CoNaK2F6 (F-43m) was studied in DFT-PBEsol, where its maximum spin magnetic moment on a single atom equals 3.103 Bohr magnetons.

Within DFT (r2SCAN), a (11-20)-oriented Cu2Ag surface (P-3m1) (6.7 Å film) is found to have a surface formation energy of 1.2 J/m².

Within DFT-PBEsol, a neutral gallium monovacancy (site 2 of 2) in Ga2InSc3N6 (Cm) (24-atom cell) is found to have a calculated maximum bandgap in the neighbourhood of the Fermi energy of 1.469 eV and a calculated occupied-unoccupied gap of 0.000 eV.

Within rev-vdW-DF2, an isolated sheet of CrOCl (Pmmn) (1 layer) is found to have a maximum spin magnetic moment on a single atom of 2.832 Bohr magnetons.

As measured, undoped Cd5SeTe4 (alloy, F-43m) has a band gap of 1.43 eV (photoluminescence). A sulfur atom occupying a tellurium lattice site (site 3 of 4) in Cd5SeTe4 (Cm) (1 in 12) was studied in HSE03, where its calculated maximum bandgap in the neighbourhood of the Fermi energy equals 1.135 eV and its calculated occupied-unoccupied gap equals 1.135 eV.

A neutral silicon monovacancy (site 3 of 5) in Ge3Si5 (P3m1) (32-atom cell, Si-rich) was studied in DFT-PBEsol, where its formation energy equals 2.4 eV.

As measured, InAs (wurtzite, P63mc) has a band gap of 0.48 eV (nanostructure, 10 K, polarized photocurrent spectroscopy). Within HSE06+D3(BJ), a (10-10)-oriented WZ InAs surface (11.2 Å film) is found to have a calculated smallest direct gap of 1.201 eV.

a (110)-oriented WNi surface (P4/mmm) (9.4 Å film) was studied in DFT-PBEsol, where its mean nearest-neighbour distance equals 2.545 Å, its film thickness (nucleus to nucleus) equals 7.356 Å and its minimum interatomic distance equals 2.488 Å.

Within SevenNet-l3i5 (machine-learned potential), CuRhF8 (Imm2) (remark: without LO-TO splitting) is found to have an ω_max(Γ) of 608 cm^-1.

TaW2N3 (P-6m2) was studied in PET-OMat-S (machine-learned potential), where its lowest optical-branch frequency at the BZ center (negative for an imaginary mode) equals 76.96 cm^-1.

Within r2SCAN+D4, an isolated sheet of AlInS3 (Cm) (1 layer) (remark: doubtful: it includes the strain energy of another functional's geometry) is found to have a ΔH_f of -0.9 eV/atom.

Measurements on undoped HgO (Pnma) find a band gap of 2.2 eV. Within r2SCAN+D3(BJ), a neutral Hg interstitial in montroydite (HgO) (Pnma) (32-atom cell) is found to have a calculated maximum bandgap in the neighbourhood of the Fermi energy of 0.736 eV and a calculated occupied-unoccupied gap of 0.697 eV.

Within DFT-PBEsol, a (001)-oriented surface of huanzalaite (WMgO4) (9.9 Å film) is found to have a mean nearest-neighbour distance of 1.853 Å, a film thickness (nucleus to nucleus) of 9.332 Å and a minimum interatomic distance of 1.767 Å.

Within DFT-PBE, the (100) surface of Hf4PtCd (C2/m) (5.8 Å film) is found to have an electron work function of 3.8 eV.

Within DFT-PBEsol, a neutral Sr-on-La antisite in SrLaGaO4 (I4mm) (35-atom cell) (remark: doubtful) is found to have a total magnetic moment per cell of 0.417 Bohr magnetons and a maximum spin magnetic moment on a single atom of 0.025 Bohr magnetons.

An isolated sheet of BiSnSbTe4 (R3m) (2 layers) was studied in rev-vdW-DF2 (remark: doubtful), where its VBM depth below vacuum equals 5.0 eV.

Li2Ba2CS (P-6m2) was studied in DFT-PBEsol, where its ΔH_f equals -0.4 eV/atom.

a (001)-oriented YP surface (Fm-3m) (5.6 Å film) was studied in DFT-PBEsol, where its mean nearest-neighbour distance equals 2.755 Å, its film thickness (nucleus to nucleus) equals 2.905 Å and its minimum interatomic distance equals 2.755 Å.

Within DFT-PBE, a neutral silicon monovacancy (site 2 of 2) in SnSi3Ge4 (Pmm2) (32-atom cell) is found to have an average outward displacement of the defect's nearest neighbors of -0.290 Å and a max. displacement of host atoms of 0.679 Å.

PtFeAs (P-62m) was studied in DFT-PBE, where its electronic density of states near the Fermi level (within about 0.4 eV) equals 0.998 states/eV per atom, its spin polarization P close to the Fermi level equals -58.99 % and its maximum spin magnetic moment on a single atom equals 2.674 Bohr magnetons.

Within rev-vdW-DF2, a phosphorus atom occupying a sulfur lattice site (next to 3 Sn) in PtSn2S4Se2 (P-3m1) (1 in 16) (remark: doubtful: the moment doesn't fit the electron count, so bands are partly filled on this k-mesh) is found to have a total magnetic moment per cell of 0.556 Bohr magnetons and a maximum spin magnetic moment on a single atom of 0.046 Bohr magnetons.

When bulk S (native sulfur, Fddd) is measured, the band gap is 2.6 eV (approximate). The (001) surface of S (Cmmm) (7.7 Å film) was studied in DFT (LDA), where its calculated E_gap equals 0.0 eV.

Within DFT-PBEsol, Zr2GeSiO8 (Pm) is found to have a theoretical density of 5.337 g/cc, a mean nearest-neighbour distance of 1.902 Å, a lattice constant a of 4.540 Å, a lattice parameter b of 3.046 Å, a lattice parameter c of 9.252 Å and a lattice parameter β (conventional cell) of 90.50 deg.

Within DFT-PBE, a (110)-oriented AlCoRuNb surface (P4mm) (6.5 Å film) (remark: doubtful: it includes the strain energy of another functional's geometry) is found to have a surface formation energy of 1.8 J/m².